Simulation summary

chalcopyrite SnCdAs2 in I-42d | r2SCAN | atomic volume: 28.4 Å3/atom
In2CuAgTe4 in I-4, at 3 GPa | r2SCAN | atomic volume: 30.4 Å3/atom
Au4CuY in R3m | PBEsol | atomic volume: 17.7 Å3/atom
Sn2BeMgAs4 in I-4 | rSCAN | atomic volume: 24.8 Å3/atom
MoTa in Fd-3m | r2SCAN | atomic volume: 16.7 Å3/atom
Al4AgZnAu4Sr2 in C2/m, at 1 GPa | PET-MAD-S 1.6 (machine-learned potential) | atomic volume: 20.6 Å3/atom
SiO2 in I-4 | PET-OMAD-S (machine-learned potential) | atomic volume: 16.3 Å3/atom [experimental value: SiO2 (P3221): volume = 12.58 Å³/atom (298 K, diffraction)]
Zn2CdCa2Te5 in I-4m2 | AM05+U | atomic volume: 34.8 Å3/atom
SrNb2Ir2 in I4/mmm | r2SCAN | atomic volume: 21.3 Å3/atom
Sc8Si5C in I-4 | HSE12 | atomic volume: 18.6 Å3/atom
ordered Hf0.5Zr0.5Zn in P4/mmm | HSE06 | atomic volume: 18.2 Å3/atom
WZrTa2C3 in R3m | r2SCAN | atomic volume: 12.5 Å3/atom
ScInCu2O4 in P2/m | vdW-DF-C09 | atomic volume: 13.3 Å3/atom
ZrMoGe2Sb2 in P4mm | BEEF-vdW | atomic volume: 19.9 Å3/atom
Cu3CaB in P-6m2 | PBEsol | atomic volume: 13.9 Å3/atom
La2BiO2 in I4/mmm | HSE06 | atomic volume: 23.5 Å3/atom
Hg2Cd3MgS6 in P3m1, uniaxial [11-20] strain of -0.8% | SevenNet-l3i5+D3(BJ) (machine-learned potential) | atomic volume: 25.0 Å3/atom
Cd4ZnSe5 in I-4m2 | PET-OMat-S+D3(BJ) (machine-learned potential) | atomic volume: 27.4 Å3/atom
CoC2N2S2 in C2/m, at 1.5 GPa | r2SCAN+rVV10 | atomic volume: 15.3 Å3/atom [experimental value: CoC2N2S2 (C2/m) at ambient pressure: volume = 16.55 Å³/atom (2 K, diffraction)]
ZrBaP2 in R-3m | PET-OMAD-S (machine-learned potential) | atomic volume: 24.1 Å3/atom
Ga2CuAuTe4 in I-42m | PET-MAD-S 1.6+D3(BJ) (machine-learned potential) | atomic volume: 28.2 Å3/atom
InGa2BSb4 in Pm | HISS | atomic volume: 26.9 Å3/atom
AuNiSr4 in P4/mmm | MACE-MPA-0 (machine-learned potential) | atomic volume: 35.7 Å3/atom
BeK2O2 in I4/mmm | PBEsol | atomic volume: 17.9 Å3/atom